At the HSE06+D3(BJ) level, Po3S2Se4 in P1, No. 1 shows a volume of 26.4 Å³ per atom. At the PET-MAD-S 1.6 (machine-learned potential) level, CSiVW in Pmm2, No. 25 shows a shear modulus (Hill average) of 110.9 GPa, a Young's modulus (Hill average) of 284.9 GPa, a Poisson's ratio (Hill average) of 0.284, a longitudinal speed of sound in a polycrystal of 6.348 km/s, a transverse speed of sound in a polycrystal of 3.487 km/s and an elastic Debye temperature of 498.6 K. At the DFT (LDA) level, Pb2GeSn in Pmm2 shows an elastic Debye temperature of 171.1 K. According to hybrid DFT (HSE06), tetragonal lead titanate in P4mm, No. 99 (+3% (100) biaxial strain) has a theoretical band gap of 3.17 eV. At the hybrid DFT (HSE06) level, Al4PSb3 in P3m1, No. 156 shows a volume of 27.0 Å³ per atom. At the DFT (r2SCAN) level, H4K3Pd2Rb in Amm2, No. 38 shows a mean electron mass of 0.34 electron masses. At the DFT-PBEsol level, ZnCdHgAsI3 in Pm shows a longitudinal speed of sound in a polycrystal of 2.212 km/s, a transverse speed of sound in a polycrystal of 1.162 km/s and an elastic Debye temperature of 118.3 K. At the hybrid DFT (HSE06) level, TaNbSb2 in Pmm2 shows a lowest optical phonon at the zone centre (negative if imaginary) of 54.08 cm⁻¹. According to DFT (r2SCAN), AsBe2Na2P in Imma, No. 74 has a volume of 16.5 Å³ per atom. At the PET-OMAD-S (machine-learned potential) level, Cd2MgSe3 in Cmc21, No. 36 (remark: without LO-TO splitting) shows a top optical phonon of 273 cm⁻¹. At the hybrid DFT (HSE06) level, As4BeGeMgSi in I-4, No. 82 shows a theoretical smallest direct gap of 1.832 eV, a hole mass (harmonic mean over directions) of 0.243 m_e, a shear modulus (Hill average) of 41.48 GPa, a Young's modulus (Hill average) of 104.1 GPa, an elastic constant C11 of 108.7 GPa and an elastic constant C12 of 49.81 GPa. According to DFT-PBEsol, MnPtTaTi in F-43m, No. 216 has a theoretical band gap of 0.00 eV. According to PET-MAD-S 1.6 (machine-learned potential), AgCu2Pt in Ama2 has a bulk modulus of 145 GPa. According to DFT-PBEsol, I6KRb3Tl2 in C2, No. 5 has a transverse speed of sound in a polycrystal of 1.131 km/s and an elastic Debye temperature of 106.0 K. At the DFT-PBEsol level, HfMg2Pt3 in P4/mmm, No. 123 shows a theoretical band gap of 0.00 eV. Experimentally, In2O3 (cubic bixbyite, Ia-3) has a band gap of 2.7 eV (single crystal, photoemission). According to hybrid DFT (HSE06), Rh2O3(II)-type indium oxide has a theoretical smallest direct gap of 2.530 eV.